Simulation summary

GGA-PBEsol predicts that CsRbY2Se4 in P-6m2 has a formation enthalpy of -1.76 eV per atom.
vdW-DF2 gives the (101) facet of Ti2Rh4Ni2B in I4/mmm (17.7 Å thin film) a near-Fermi-level density of states (DOS, window half-width ≈ 0.2 eV) of 0.821 states/eV per atom.
r²SCAN predicts that antimony replacing germanium in Y6Ge2SnSe3 in P-1 (substitution level 1/6) has an a-axis lattice constant of 4.182 Å, a b lattice parameter of 8.414 Å, a lattice parameter c of 9.387 Å, a mean distance between the dopant and its 6 nearest neighbours of 3.016 Å and an atomic volume change ΔΩ/Ω0 of 0.901 %.
PET-MAD-S 1.6 (machine-learned potential) gives Ca2Cu3 in P-3m1 a C44 of 11.30 GPa, a Poisson's ratio (Voigt–Reuss–Hill average) of 0.284, a speed of sound (longitudinal, polycrystalline) of 4.140 km s⁻¹, an isotropic aggregate VS of 2.273 km s⁻¹ and a Debye temperature ΘD from the average sound velocity of 261.8 K.
PET-OMat-S (machine-learned potential) predicts that Ni substituting for Co in Mo3Co in Pm-3n (1 in 8) has an energy of substitution of -0.13 eV.
GGA-PBEsol predicts that a neutral vacant arsenic site (next to 2 Al and 2 In) in InAl3P2As2 in Amm2 (calculated in a cell of 32 atoms) (remark: doubtful: the moment doesn't fit the electron count, so bands are partly filled on this k-mesh) has a net μ_spin per cell of 0.569 μ_B and a maximum site-projected spin moment of 0.043 μ_B.
SCAN+rVV10 predicts that a neutral vacant tin site in AgSn4 in C2/m (calculated in a cell of 30 atoms) has a near-Fermi-level density of states (DOS, window half-width ≈ 0.4 eV) of 0.419 states/eV per atom.
HSE predicts that the (110) facet of Ti3Ru2 in P4/mmm (6.5 Å thin film) has a workfunction of 4.47 eV.
GGA-PBEsol predicts that the (11-20) surface of Sc2C in P-3m1 (8.2 Å film) has a near-Fermi-level density of states (DOS, window half-width ≈ 0.2 eV) of 0.835 states/eV per atom.
GGA-PBEsol gives TaRh in Pmma a near-Fermi-level density of states (DOS, window half-width ≈ 0.4 eV) of 0.814 states/eV per atom.
HSE12 predicts that Ba3Ag2Sn2 in C2/m has a computed band gap of 0.00 eV.
HSE12s gives TiVO4 in P212121 a maximum site-projected spin moment of 0.839 μ_B.
r²SCAN predicts that the (110) surface of Ba2YOsO6 in Fm-3m (11.8 Å film) (remark: not the ground state) has a specific surface energy of 1.55 J/m2.
PBEsol+DMFT gives TaMoSi in Pnma a largest lasting magnetic moment of any d shell in the paramagnetic regime of 0.139 μ_B, a maximum instantaneous local moment of a d shell of 1.718 μ_B and a quasiparticle mass renormalization of 1.064.
HSE gives a neutral aluminum interstitial in Ga4Al2PAs5 in P1 (calculated in a cell of 24 atoms) a computed maximum gap around the Fermi energy of 0.621 eV and a computed occupied-unoccupied gap of 0.000 eV.
HSE gives Sr2CdAs2 in Cmc21 an a-axis lattice constant of 4.463 Å, a b lattice parameter of 16.95 Å, a lattice parameter c of 7.685 Å, a calculated density of 4.998 g/cm³, a mean distance to the closest neighbouring atom of 2.884 Å and a minimum nearest-neighbour distance of 2.699 Å. Experimentally, it has a = 4.446, b = 16.904, c = 7.588 Å (150 K, diffraction, on the paper's own axes).
SevenNet-l3i5 (machine-learned potential) gives RuPt5 in P4/mmm (remark: without LO-TO splitting) a highest Γ-point phonon frequency of 225 cm-1.
HSE gives ZrPtZn2 in F-43m a near-Fermi-level density of states (DOS, window half-width ≈ 0.2 eV) of 0.307 states/eV per atom and an average Fermi velocity of 4.133 10⁵ m/s.
N12 predicts that a neutral vacant germanium site (8-fold site) in Hf5Ge4 in P63/mcm (36-atom simulation cell, Ge-rich chemical potentials) has an E_f of 1.22 eV.
HSE predicts that a neutral Al-on-In antisite in InAl3N4 in Amm2 (32-atom cell) has a computed maximum gap around the Fermi energy of 3.520 eV and a computed occupied-unoccupied gap of 3.520 eV.
r²SCAN predicts that ErCoC in P42/mmc has a near-Fermi-level density of states (DOS, window half-width ≈ 0.4 eV) of 0.680 states/eV per atom, a DOS spin polarization near EF of -49.53 % and a maximum site-projected spin moment of 2.914 μ_B.
HSE predicts that SrAl2H2 in P-3m1 has a computed band gap of 0.00 eV.
GGA-PBEsol predicts that iridium replacing indium in tetragonal silver indium sulfide (substitution level 1/8) has an energy of substitution of 2.83 eV.
BEEF-vdW gives gallium replacing tin (site 1 of 2) in Sn2PtS3Se3 in P3m1 (doped with 25% gallium) (remark: doubtful) a net μ_spin per cell of 0.255 μ_B and a maximum site-projected spin moment of 0.138 μ_B.
LDA+U predicts that the (010) facet of Li3SbNi2O6 in C2/m (13.4 Å thin film) (remark: doubtful: it includes the strain energy of another functional's geometry) has a specific surface energy of 1.65 J/m2.
mBEEF predicts that neutral hydrogen in an interstitial position in Y8SbAs3Te4 in R-3m (calculated in a cell of 32 atoms) has a near-Fermi-level density of states (DOS, window half-width ≈ 0.4 eV) of 0.344 states/eV per atom.
HSE predicts that a neutral platinum-on-silver antisite defect (site 5 of 7) in PtPdAg14 in Amm2 (32-atom cell, chemical potentials of the pure elements) (remark: doubtful: it includes the strain energy of another functional's geometry) has an E_f of -0.03 eV.
LDA gives the (100) facet of Sc2Zn in I4/mmm (9.8 Å thin film) a workfunction of 3.48 eV.
PET-OMat-S (machine-learned potential) predicts that CZTS in Pmc21 has a formation enthalpy of -0.43 eV per atom. Experiment gives Cu2ZnSnS4 (I-4) a formation enthalpy of -467.6 kJ/mol.
GGA-PBEsol predicts that W2MoGe3Si3 in I4mm has a K0 of 206 GPa.
LDA predicts that the (111) facet of Fe3Sn in Pm-3m (6.5 Å thin film) has a magnetization M of 1.70 μB per atom.
GGA-PBEsol predicts that TlCuF3 in I4/mcm has a volume per atom of 14.0 Å³ per atom.